| Crystal | Symmetry | Case | Theory | Remark | Result | measured |
|---|---|---|---|---|---|---|
| tetragonal YNbGe | I4/mmm | - | vdW-DF3-opt2 | doubtful: it includes the strain energy of another functional's geometry | heat of formation -0.67 eV per atom | - |
| Nb3VS8 | P-6m2 | - | HSE06+D3(BJ) | - | theoretical bandgap 0.00 eV | - |
| Bi2Se2Te | R3m | +3% biaxial strain in the (0001) plane | r²SCAN+D3(BJ) | - | volume per atom 31.6 Å^3/atom | unstrained Bi2Se2Te (R-3m): volume = 29.43 Å³/atom (diffraction) |
| Be2Ge2P3Sb | C2 | - | PBEsol | - | elastic Debye temperature θ<sub>D</sub> 455.5 K | - |
| NaCl-type indium monophosphide | - | - | PBEsol | - | compression modulus 86 GPa | bulk modulus = 130 GPa (6-coordinate, high-pressure phase) |
| tetragonal Pd<sub>2</sub>AgSn | P4/mmm | - | PBEsol | - | volume per atom 16.4 Å^3/atom | - |
| tetragonal Sc<sub>2</sub>TiCu | P4/mmm | uniaxially strained by -1.5% along [001], zero transverse strain | r2SCAN | - | mean nearest-neighbor separation 2.864 Å; minimum distance from Sc to its nearest neighbors 2.803 Å; maximum distance from Sc to its first-shell neighbors 3.113 Å | - |
| Mg3Hg3Se5Te | P3m1 | - | PBEsol | - | elastic stiffness constant C<sub>44</sub> 11.91 GPa; ν<sub>H</sub> 0.368; polycrystalline longitudinal elastic wave velocity v<sub>l</sub> 3.339 km s⁻¹; speed of sound (shear waves, polycrystal) 1.525 km s⁻¹; elastic Debye temperature θ<sub>D</sub> 167.5 K | - |
| orthorhombic RhNiAgIn<sub>3</sub> | Amm2 | -1% biaxial strain parallel to (001) | SevenNet-0 (machine-learned potential) | - | volume per atom 17.4 Å^3/atom | - |
| gamma-lead tetragermanate | - | uniaxial [100] strain of +1.2% | HSE06 | - | theoretical bandgap 5.30 eV | - |
| orthorhombic NbPdSi | Pnma | +1% biaxial strain parallel to (001) | r2SCAN | - | DOS within ~0.4 eV of E<sub>F</sub> 0.526 states/eV per atom; elastic strain energy 2.988 meV per atom; half-trace of the in-plane stress tensor (compression negative) 3.200 GPa | - |
| orthorhombic BiSbOS<sub>2</sub> | Cmc2<sub>1</sub> | - | PBEsol | - | volume per atom 21.0 Å^3/atom | - |